Calculations on LuHfSbO6 [P312, No. 149] with DFT (PBEsol) (remark: without LO-TO splitting) yield a highest zone-center phonon frequency of 659 cm-1.
With DFT (PBEsol), we obtain for MgCdZn2O4 [I-42m, No. 121] a formation energy of -1.64 eV/atom.
Calculations on Ti2SiC [P4/mmm, No. 123] with MS-B86bl yield a volume of 13.4 Å³/atom.
Calculations on lonsdaleite Si (+1.5% biaxial strain in (0001), no Poisson relaxation) with DFT (LDA) yield an energy relative to the unstrained cell of 6.543 meV/atom and a mean in-plane stress, positive in tension of 3.466 GPa.
Calculations on Mo2Si [P4/nmm] (on the lattice of Ti2Si) with DFT (r2SCAN) yield a density of states within about 0.2 eV of the Fermi level of 0.686 states/eV per atom, a Drude plasma energy (mean over directions) of 4.101 eV, a Drude plasma energy (in the basal plane) of 4.784 eV, a Drude plasma energy (along c) of 2.165 eV, a resistivity times mean free path, ρλ (mean over directions) of 12.15 10⁻¹⁶ Ω m² and a resistivity times mean free path, ρλ (in the basal plane) of 9.210 10⁻¹⁶ Ω m².
Calculations on Ti2PtIrCu2Al2 [P-4m2] with DFT (r2SCAN) (remark: doubtful: the average over energy may be far from the value at the Fermi level itself, and can even change the other way) yield a density of states within about 0.2 eV of the Fermi level of 0.600 states/eV per atom.
With MACE-MPA-0 (machine-learned potential), we obtain for Zr4SnC2Se [P-6m2, No. 187] (remark: without LO-TO splitting) a highest zone-center phonon frequency of 467 cm-1.
With OFR2, we obtain for AgGe [Cmcm, No. 63] (remark: doubtful) a mean Fermi velocity of 8.956 10⁵ m/s.
With DFT (r2SCAN), we obtain for VIrGe [F-43m, No. 216] a volume of 16.2 Å³/atom.
With DFT (PBEsol), we obtain for MnCuZn6 [P4/mmm, No. 123] (remark: doubtful: it relaxed to a cell whose proportions differ from the given one's by over 8%) a density of states within about 0.2 eV of the Fermi level of 0.412 states/eV per atom, a spin polarisation near the Fermi level of -33.93 % and a largest spin moment on one atom of 2.945 μB.
With GFN1-xTB (tight binding), we obtain for In4GaP4As [I-4m2, No. 119] (pressurized to 2 GPa) (remark: without LO-TO splitting) a highest zone-center phonon frequency of 378 cm-1.
Calculations on NaBVO4 [I-4] with DFT (r2SCAN) yield a formation energy of -2.46 eV/atom.
With DFT (r2SCAN), we obtain for Ni3Sn2Pb [R32, No. 155] a formation energy of -0.11 eV/atom.
Calculations on NaSbTe2 [R-3m] with HLE17 yield a calculated band gap of 1.07 eV. As measured, NaSbTe2 (alloy, Fm-3m) has a band gap of 0.47 eV.
Calculations on Ga3PN2 [Cmc21, No. 36] (lattice parameters set to Ga3AsN2 values) with DFT (r2SCAN) yield a calculated band gap of 2.00 eV.
Calculations on Mg3BN3 [P4/mmm, No. 123] (uniaxially strained by +1.2% along [110]) with MS1 yield an energy relative to the unstrained cell of 0.550 meV/atom and a uniaxial stress, positive in tension of 1.573 GPa.